{"compound": "rhombohedral NbKO3", "space_group": "R3m", "measured": "NbKO3 (P4mm): volume = 12.98 Å³/atom (diffraction)", "method": "LDA", "volume [A^3/atom]": 12}
{"compound": "rhombohedral Y5B", "space_group": "R-3m", "method": "r²SCAN", "volume [A^3/atom]": 29}